| Compound | Space group | System | experiment | Method | Remark | Result |
|---|---|---|---|---|---|---|
| KH₂PO₃S | Cm | - | - | PBE | - | calculated widest gap in the density of states around E_F 4.766 eV; calculated HOMO-LUMO energy gap ΔE_HL 4.766 eV |
| rock-salt SnSe | Fm-3m | neutral Se-on-Sn antisite, 32-atom cell, Se-rich | - | LAK | doubtful: it includes the strain energy of another functional's geometry | defect formation energy 1.27 eV |
| magnesium gallium aluminum oxide MgGaAlO₄ | Imma | - | - | PBE | - | lattice parameter a 5.832 Å; b lattice parameter 5.913 Å; lattice constant c 8.333 Å |
| brookite TiO2 | Pbca | (010) surface, 4.6 Å film | - | PBE | - | mean nearest-neighbour distance 1.831 Å; film thickness measured between the outermost atomic centers 3.979 Å; shortest interatomic distance 1.816 Å |
| GeSi₅ | C2/m | - | - | LDA | - | lattice parameter a 14.30 Å; b lattice parameter 3.831 Å; lattice constant c 9.169 Å; crystallographic density D_x 2.932 g cm⁻³; mean nearest-neighbour distance 2.342 Å; conventional unit cell angle β 106.0 ° |
| ordered In₀.₅Al₀.₅N | I4̄2d | neutral Va_{In} defect, supercell size: 32 atoms | In0.5Al0.5N (alloy, wurtzite, P63mc): optical gap = 2.56 eV (film, sputtered on sapphire, degenerate n-type 10^20-10^21 cm-3, Burstein-Moss shifted) | PBE+D3(BJ) | - | calculated widest gap in the density of states around E_F 0.295 eV; calculated HOMO-LUMO energy gap ΔE_HL 0.000 eV |
| PdPtGeSi | Pmc2₁ | (010) facet, thickness t = 12.2 Å | - | MACE-MPA-0 (machine-learned potential) | - | surface energy 1.44 J/m² |
| α-Ta₂C | - | (101̄0) facet, thickness t = 13.4 Å | - | PBEsol | - | density of electronic states g(E) within roughly 0.2 eV on either side of the Fermi level 0.645 states/eV per atom |
| cesium gallium telluride CsGaTe₂ | C2/c | - | - | r²SCAN+rVV10 | - | calculated widest gap in the density of states around E_F 1.796 eV; calculated HOMO-LUMO energy gap ΔE_HL 1.796 eV |
| B₆N₃AsP₂ | P31m | - | - | rev-vdW-DF2 | - | hole eff. mass (directional harmonic avg.) 0.375 m_0 |
| Bi₂SbGaTe₆ | Cm | free-standing 2D crystal, 1L | - | rev-vdW-DF2 | - | calculated minimum direct band gap 0.682 eV |
| Ba₂Ag₂PBi | P6̄m2 | (112̄0) facet, thickness t = 9.4 Å | - | PBE+D3 | - | IP 3.53 eV |
| zirconium oxide ZrO₂ | P4₂/nmc | (100) facet, thickness t = 7.2 Å | ZrO2 (phase not stated): electron affinity = 2.5 eV | PBE0@PBE | - | E_vac − E_CBM 1.36 eV |
| Ga₃AsSb₂ | P3m1 | - | - | PBEsol | doubtful | density of electronic states g(E) within roughly 0.2 eV on either side of the Fermi level 0.031 states/eV per atom |
| BiTeCl | P63mc | sheet, 2 layers | BiTeCl (P63mc): band gap = 0.77 eV (an absorption edge that doping may raise slightly, at 5 K, by infrared transmission, on thin flakes) | HSEsol | - | calculated minimum direct band gap 1.675 eV |
| titanium chromium oxide TiCrO₄ | Pmn2₁ | (100) facet, thickness t = 5.8 Å | - | PBEsol | - | mean nearest-neighbour distance 1.764 Å; film thickness measured between the outermost atomic centers 4.841 Å; shortest interatomic distance 1.681 Å |